{"compound": "C6H4S4", "space_group": "P-1", "system": "at 1.5 GPa", "method": "rVV10", "lowest q = 0 optical phonon frequency ν_opt (minus sign if imaginary) [1/cm]": 32.00}
{"compound": "InAlP2", "space_group": "P3m1", "method": "DFT-PBEsol", "lowest q = 0 optical phonon frequency ν_opt (minus sign if imaginary) [1/cm]": 44.37, "average high-frequency dielectric constant": 9.424, "mean long-wavelength refractive index": 3.070, "experiment": "InAlP2 (alloy, F-43m): refractive index 2.9251 (film, at 1735.21 nm, spectroscopic ellipsometry at 1.735 µm)"}
{"compound": "cubic CsSnCl3", "method": "MACE-MPA-0 (machine-learned potential)", "lowest q = 0 optical phonon frequency ν_opt (minus sign if imaginary) [1/cm]": -58.36}
{"compound": "C13H16Ru", "space_group": "P-1", "method": "PET-OMAD-S+D3(BJ) (machine-learned potential)", "lowest q = 0 optical phonon frequency ν_opt (minus sign if imaginary) [1/cm]": 35.29}
{"compound": "Cd5Be2S6Se", "space_group": "R3m", "method": "PET-OMat-S+D3(BJ) (machine-learned potential)", "lowest q = 0 optical phonon frequency ν_opt (minus sign if imaginary) [1/cm]": 23.13}
{"compound": "H8NC3Cl", "space_group": "P21/c", "system": "under uniaxial strain of +2.4% in the [010] direction, other dimensions fixed", "method": "r2SCAN+D3(BJ)-ATM", "lowest q = 0 optical phonon frequency ν_opt (minus sign if imaginary) [1/cm]": 33.80, "average high-frequency dielectric constant": 2.454, "mean long-wavelength refractive index": 1.567}
{"compound": "Ir5Al", "space_group": "P4/mmm", "method": "DFT (LDA)", "lowest q = 0 optical phonon frequency ν_opt (minus sign if imaginary) [1/cm]": 73.36}
{"compound": "Li6UO6", "space_group": "R-3m", "system": "+2% biaxial strain in the (0001) plane", "method": "DFT-r2SCAN", "lowest q = 0 optical phonon frequency ν_opt (minus sign if imaginary) [1/cm]": 73.44, "average high-frequency dielectric constant": 3.027, "mean long-wavelength refractive index": 1.740, "birefringence (n_e − n_o)": -0.076}
{"compound": "Pt10AlGaAs2", "space_group": "I4/mmm", "method": "HSEsol", "lowest q = 0 optical phonon frequency ν_opt (minus sign if imaginary) [1/cm]": 25.42}
{"compound": "Hg3Se2Te", "space_group": "P31m", "method": "PET-OMAD-S (machine-learned potential)", "lowest q = 0 optical phonon frequency ν_opt (minus sign if imaginary) [1/cm]": 15.55}
{"compound": "Al3NiPt", "space_group": "P3m1", "method": "DFT-PBEsol", "lowest q = 0 optical phonon frequency ν_opt (minus sign if imaginary) [1/cm]": 149.9}
{"compound": "β-InSe", "space_group": "P63/mmc", "system": "-1% uniaxial strain along [0001]", "method": "rVV10", "lowest q = 0 optical phonon frequency ν_opt (minus sign if imaginary) [1/cm]": 17.87}
{"compound": "W5Al", "space_group": "C2/m", "method": "DFT-PBEsol", "lowest q = 0 optical phonon frequency ν_opt (minus sign if imaginary) [1/cm]": 116.6}
{"compound": "RuCo2Si4", "space_group": "R-3m", "method": "MACE-MPA-0 (machine-learned potential)", "lowest q = 0 optical phonon frequency ν_opt (minus sign if imaginary) [1/cm]": 109.3}
{"compound": "CrNiSn", "space_group": "F-43m", "method": "PET-OMat-S (machine-learned potential)", "remark": "not the ground state", "lowest q = 0 optical phonon frequency ν_opt (minus sign if imaginary) [1/cm]": 180.1}
{"compound": "Rb2FeSe2O6", "space_group": "R-3m", "method": "DFT-PBEsol", "lowest q = 0 optical phonon frequency ν_opt (minus sign if imaginary) [1/cm]": 68.33}